Simulation summary

CsGeAs [P3m1]
functional: PBEsol on HSE06 bands+SOC
hole mobility at 300 K (mean over directions): 332.8 cm²/(V s)
hole mobility at 300 K (in the basal plane): 313.5 cm²/(V s)
hole mobility at 300 K (along c): 371.5 cm²/(V s)

MgTiIrAl [F4̄3m], +0.8% biaxial strain in the (001) plane
functional: PBEsol on HSE06 bands+SOC
remark: doubtful: the differences between the cells may be largely numerical noise or rounding
hole mobility at 300 K (mean over directions): 76.57 cm²/(V s)
hole mobility at 300 K (in the strained plane, on average): 75.53 cm²/(V s)
hole mobility at 300 K (normal to the strained plane): 78.63 cm²/(V s)

LiScPtSi [F4̄3m], +1% biaxial strain in the (001) plane
functional: PBEsol on HSE06 bands+SOC
hole mobility at 300 K (mean over directions): 150.1 cm²/(V s)
hole mobility at 300 K (in the strained plane, on average): 147.0 cm²/(V s)
hole mobility at 300 K (normal to the strained plane): 156.4 cm²/(V s)

TiSiC₂ [R3m], -0.5% uniaxial strain along [0001]
functional: PBEsol on HSE06 bands+SOC
hole mobility at 300 K (mean over directions): 56.50 cm²/(V s)
hole mobility at 300 K (along the stress): 91.35 cm²/(V s)
hole mobility at 300 K (across the stress, on average): 39.08 cm²/(V s)

NbRhGe [F-43m], +1.5% uniaxial strain along [110]
functional: PBEsol on HSE06 bands+SOC
hole mobility at 300 K (mean over directions): 300.7 cm²/(V s)
hole mobility at 300 K (along the stress): 382.4 cm²/(V s)
hole mobility at 300 K (across the stress, on average): 259.9 cm²/(V s)

LiTaPtZn [F4̄3m]
functional: PBEsol on HSE06 bands+SOC
hole mobility at 300 K (mean over directions): 357.3 cm²/(V s)

ordered Ge₀.₂₅Si₀.₇₅ [R3m], +0.8% biaxial strain in the (0001) plane
functional: PBEsol on HSE06 bands+SOC
remark: doubtful
hole mobility at 300 K (mean over directions): 1349 cm²/(V s)
hole mobility at 300 K (in the strained plane, on average): 607.4 cm²/(V s)
hole mobility at 300 K (normal to the strained plane): 2831 cm²/(V s)

ZnSiN2 [R3m], at 5 GPa
functional: PBEsol on HSE06 bands+SOC
remark: doubtful
hole mobility at 300 K (mean over directions): 58.14 cm²/(V s)
hole mobility at 300 K (in the basal plane): 80.24 cm²/(V s)
hole mobility at 300 K (along c): 13.95 cm²/(V s)

Li₂InAsS₄ [I4̄2m]
functional: PBEsol on HSE06 bands+SOC
hole mobility at 300 K (mean over directions): 11.80 cm²/(V s)
hole mobility at 300 K (in the basal plane): 14.45 cm²/(V s)
hole mobility at 300 K (along c): 6.513 cm²/(V s)

AlSiP [P3m1], -4.5% uniaxial strain along [0001]
functional: PBEsol on HSE06 bands+SOC
remark: doubtful
hole mobility at 300 K (mean over directions): 579.7 cm²/(V s)
hole mobility at 300 K (across the stress, on average): 264.7 cm²/(V s)

GeSi5 [P3m1], -2.25% biaxial strain in the (0001) plane
functional: PBEsol on HSE06 bands+SOC
hole mobility at 300 K (mean over directions): 1831 cm²/(V s)
hole mobility at 300 K (in the strained plane, on average): 2459 cm²/(V s)
hole mobility at 300 K (normal to the strained plane): 574.1 cm²/(V s)

ordered Sn₀.₁₂₅Ge₀.₂₅Si₀.₆₂₅ [P4̄2m]
functional: PBEsol on HSE06 bands+SOC
hole mobility at 300 K (mean over directions): 2010 cm²/(V s)
hole mobility at 300 K (in the basal plane): 1884 cm²/(V s)
hole mobility at 300 K (along c): 2264 cm²/(V s)
hole mobility at 300 K (along the stress): 2264 cm²/(V s)
hole mobility at 300 K (across the stress, on average): 1884 cm²/(V s)

GaAlN2 [I-42d]
functional: PBEsol on HSE06 bands+SOC
remark: doubtful
hole mobility at 300 K (mean over directions): 44.81 cm²/(V s)
hole mobility at 300 K (in the basal plane): 43.97 cm²/(V s)
hole mobility at 300 K (along c): 46.51 cm²/(V s)
hole mobility at 300 K (in the strained plane, on average): 45.24 cm²/(V s)
hole mobility at 300 K (normal to the strained plane): 43.97 cm²/(V s)
experimental value: Al0.5Ga0.5N (alloy, wurtzite, P63mc): hole mobility 2.7 cm²/(V s) (film, 2.2e+17 carriers per cm³, p-type, Mg-doped, on AlN/sapphire template)

ordered Sc₀.₂₅In₀.₂₅Al₀.₅N [R3̄m], -2.4% biaxial strain in the (0001) plane
functional: PBEsol on HSE06 bands+SOC
remark: doubtful
hole mobility at 300 K (mean over directions): 66.38 cm²/(V s)
hole mobility at 300 K (normal to the strained plane): 47.16 cm²/(V s)

2H-Si₀.₅Ge₀.₅
functional: PBEsol on HSE06 bands+SOC
remark: doubtful
hole mobility at 300 K (mean over directions): 5436 cm²/(V s)
hole mobility at 300 K (in the basal plane): 7019 cm²/(V s)
hole mobility at 300 K (in the strained plane, on average): 7019 cm²/(V s)

BSe [R3̄m]
functional: PBEsol on HSE06 bands+SOC
remark: doubtful
hole mobility at 300 K (mean over directions): 316.3 cm²/(V s)
hole mobility at 300 K (along c): 565.5 cm²/(V s)

ordered AlP₀.₅As₀.₅ [P4̄m2], -2% biaxial strain in the (110) plane
functional: PBEsol on HSE06 bands+SOC
hole mobility at 300 K (mean over directions): 231.7 cm²/(V s)
hole mobility at 300 K (in the strained plane, on average): 246.4 cm²/(V s)
hole mobility at 300 K (normal to the strained plane): 202.1 cm²/(V s)

alpha-SnS, -0.75% biaxial strain in the (001) plane
functional: PBEsol on HSE06 bands+SOC
remark: doubtful
hole mobility at 300 K (mean over directions): 31.55 cm²/(V s)
hole mobility at 300 K (normal to the strained plane): 43.75 cm²/(V s)
experimental value: unstrained SnS (Pnma): hole mobility 90 cm²/(V s) (295 K)

Sn2GeSi [P-4m2]
functional: PBEsol on HSE06 bands+SOC
remark: doubtful
hole mobility at 300 K (mean over directions): 1590 cm²/(V s)
hole mobility at 300 K (along c): 1756 cm²/(V s)

ordered TiPtGe₀.₅Si₀.₅ [P4̄m2], -2.4% biaxial strain in the (001) plane
functional: PBEsol on HSE06 bands+SOC
hole mobility at 300 K (mean over directions): 126.5 cm²/(V s)
hole mobility at 300 K (in the strained plane, on average): 134.6 cm²/(V s)
hole mobility at 300 K (normal to the strained plane): 110.5 cm²/(V s)

ordered Sn₀.₂₅Si₀.₂₅Ge₀.₅ [P4̄m2], at 2 GPa
functional: PBEsol on HSE06 bands+SOC
hole mobility at 300 K (mean over directions): 3371 cm²/(V s)
hole mobility at 300 K (in the basal plane): 3470 cm²/(V s)

wurtzite BeS [P63mc], -1.5% biaxial strain in the (11-20) plane
functional: PBEsol on HSE06 bands+SOC
hole mobility at 300 K (mean over directions): 242.6 cm²/(V s)
hole mobility at 300 K (in the strained plane, on average): 287.0 cm²/(V s)
hole mobility at 300 K (normal to the strained plane): 153.7 cm²/(V s)

NbN [I41md], -1.2% biaxial strain in the (001) plane
functional: PBEsol on HSE06 bands+SOC
hole mobility at 300 K (mean over directions): 3417 cm²/(V s)
hole mobility at 300 K (in the strained plane, on average): 4176 cm²/(V s)
hole mobility at 300 K (normal to the strained plane): 1899 cm²/(V s)

ordered Al₀.₅In₀.₅P [Pmn2₁]
functional: PBEsol on HSE06 bands+SOC
hole mobility at 300 K (mean over directions): 196.1 cm²/(V s)